Simulation summary

* rhombohedral CoLaO3 in R-3c: the learned potential PET-OMATPES, at its own relaxed structure and not DFT's volume in a learned potential, at its own relaxed structure 11.15 Å³ per atom, formation energy in a learned potential, at its own relaxed structures -2.549 eV per atom, energy above rivals in a learned potential, at its own relaxed structures -21 meV per atom [observed: formation enthalpy -1232 kJ/mol (powder, 298.15 K, acid solution calorimetry); CoLaO3 (Pm-3m): volume 11.15 Å³/atom (diffraction)]
* monoclinic YLu4La3O12 in Pm: r²SCAN energy of formation -3.78 eV per atom
* rhombohedral ReCdF6 in R-3: r²SCAN density 5.88 g/cm³, cohesive energy 4.12 eV/atom
* V4WGaC4 in P-6m2: r²SCAN bulk modulus 260 GPa